## ordered AlP$_{0.5}$As$_{0.5}$ (R3m)
DSH results
calculated lowest direct band-gap energy E$_{dir}$: 3.129 eV

## ordered In$_{0.5}$Ga$_{0.5}$P (P3m1)
r2SCAN meta-GGA results
lowest Γ-point phonon frequency excluding acoustic modes (imaginary reported as negative): 68.98 cm-1

## TiCu$_{3}$ (Fm-3m)
RPA@r²SCAN results
E$_{form}$: -0.05 eV atom⁻¹

## C$_{22}$F$_{14}$ (P2$_{1}$/c), -1% isotropic strain within the (010) plane
HSE06+D3 results
cell volume per atom: 11.2 Å3/atom
measured: unstrained C22F14 (P21/c): volume 11.07 Å³/atom (173 K, diffraction)